Simulation summary

Ga2In4P3As3 (space group Cm) by PET-OMat-S (machine-learned potential) (remark: without LO-TO splitting) -> top zone-centre optical mode 325 cm⁻¹
CuCoP (space group P-62m) by SevenNet-l3i5 (machine-learned potential) (remark: doubtful: it relaxed to a cell whose proportions differ from the given one's by over 8%; without LO-TO splitting) -> top zone-centre optical mode 405 cm⁻¹
ZnCa2O2Cl2 (space group I4/mmm), at 15 gigapascals by DFT (PBEsol) (remark: without LO-TO splitting) -> top zone-centre optical mode 724 cm⁻¹
InFe3 (space group Pm-3m), with the lattice vectors of Pt3In by DFT (PBE) (remark: without LO-TO splitting) -> top zone-centre optical mode 172 cm⁻¹
SnGaCaH (space group P3m1) by r2SCAN meta-GGA (remark: without LO-TO splitting) -> top zone-centre optical mode 1337 cm⁻¹
CdCO3 (space group R-3c), on the lattice of MgCO3 by DFT (PBE) (remark: without LO-TO splitting) -> top zone-centre optical mode 1537 cm⁻¹
AgAu2N (space group P4/mmm), +0.5% biaxial strain in the (001) plane by DFT (PBEsol) (remark: without LO-TO splitting) -> top zone-centre optical mode 493 cm⁻¹
ordered In0.5Al0.5N (space group P3m1), (0001) biaxial strain, ε_∥ = +1.6%, ε_⊥ = 0 by CHGNet 0.3.0+D3(BJ) (machine-learned potential) (remark: without LO-TO splitting) -> top zone-centre optical mode 661 cm⁻¹
TaScC2 (space group R-3m) by DFT (PBEsol) (remark: without LO-TO splitting) -> top zone-centre optical mode 715 cm⁻¹
CuTi (space group P-6m2) by DFT (PBEsol) (remark: without LO-TO splitting) -> top zone-centre optical mode 253 cm⁻¹
β-tritin tetranitride (space group P6_3/m) by revPBE+D3(BJ) (remark: without LO-TO splitting) -> top zone-centre optical mode 756 cm⁻¹
InCd3 (space group Pm-3m) by DFT-LDA (remark: without LO-TO splitting) -> top zone-centre optical mode 127 cm⁻¹
RuPbO3Se (space group Amm2) by SevenNet-l3i5 (machine-learned potential) (remark: doubtful: it relaxed to a cell whose proportions differ from the given one's by over 8%; without LO-TO splitting) -> top zone-centre optical mode 514 cm⁻¹
PbCdSTe (space group R3m) by r2SCAN meta-GGA (remark: without LO-TO splitting) -> top zone-centre optical mode 181 cm⁻¹
CaBSnN (space group P4/nmm) by PET-OMAD-S (machine-learned potential) (remark: without LO-TO splitting) -> top zone-centre optical mode 1404 cm⁻¹
γ-gallium monoselenide, (0001) in-plane biaxial strain of -0.75% by rVV10 (remark: without LO-TO splitting) -> top zone-centre optical mode 290 cm⁻¹ [experiment: unstrained GaSe (γ, R3m): highest zone-centre phonon = 307.4 cm⁻¹ (single crystal, 298 K, A1 mode, Raman scattering)]
Co4C2AsCl (space group P-6m2) by PET-OMat-S (machine-learned potential) (remark: without LO-TO splitting) -> top zone-centre optical mode 530 cm⁻¹
VTaSe5 (space group I4mm) by PET-MAD-S 1.6 (machine-learned potential) (remark: without LO-TO splitting) -> top zone-centre optical mode 285 cm⁻¹
CeOSe (space group F-43m) by r2SCAN+D3(BJ) (remark: without LO-TO splitting) -> top zone-centre optical mode 231 cm⁻¹
B2AsSb (space group P-4m2), (001) in-plane biaxial strain of +2% by r2SCAN meta-GGA (remark: without LO-TO splitting) -> top zone-centre optical mode 656 cm⁻¹
NbP (space group I41md), +1.6% biaxial strain in the (001) plane, other dimensions held by DFT (PBEsol) (remark: without LO-TO splitting) -> top zone-centre optical mode 379 cm⁻¹ [experiment: unstrained NbP (I41md): highest zone-centre phonon = 391 cm⁻¹ (single crystal, Raman at room temperature)]
Ni7PdGe7Si (space group Pm) by SevenNet-l3i5 (machine-learned potential) (remark: without LO-TO splitting) -> top zone-centre optical mode 331 cm⁻¹
InGaSe3 (space group R32) by DFT-LDA (remark: without LO-TO splitting) -> top zone-centre optical mode 221 cm⁻¹
NbTaLi2S6 (space group R3) by SevenNet-l3i5 (machine-learned potential) (remark: without LO-TO splitting) -> top zone-centre optical mode 436 cm⁻¹
Nb2HfGeO8 (space group Cm) by SevenNet-0 (machine-learned potential) (remark: without LO-TO splitting) -> top zone-centre optical mode 859 cm⁻¹
Fe3Co2Ni (space group Cmmm) by PET-OMat-S (machine-learned potential) (remark: without LO-TO splitting) -> top zone-centre optical mode 273 cm⁻¹
CrTi2WN4 (space group P-3m1) by SevenNet-0 (machine-learned potential) (remark: not the ground state; without LO-TO splitting) -> top zone-centre optical mode 743 cm⁻¹
platinum(IV) selenide (PtSe2), two-dimensional crystal, with the lattice vectors of HfSe2 by DFT (PBEsol) (remark: without LO-TO splitting) -> top zone-centre optical mode 231 cm⁻¹
β-hafnium nitride iodide by PBE+D3(BJ) (remark: without LO-TO splitting) -> top zone-centre optical mode 596 cm⁻¹
ordered Si0.5Ge0.5 (space group P-3m1), (0001) in-plane biaxial strain of -2.4% by Tersoff (force field) (remark: without LO-TO splitting) -> top zone-centre optical mode 532 cm⁻¹ [experiment: Si0.5Ge0.5 (diamond-type random alloy, Fd-3m): highest zone-centre phonon = 490 cm⁻¹ (film, 300 K, Raman scattering)]
GeSi7 (space group Cmm2), at 3 GPa by DFT (PBE) (remark: without LO-TO splitting) -> top zone-centre optical mode 535 cm⁻¹
ordered Sn0.25Si0.25Ge0.5 (space group P3m1), (0001) in-plane biaxial strain of +1% by DFT (PBE) (remark: without LO-TO splitting) -> top zone-centre optical mode 339 cm⁻¹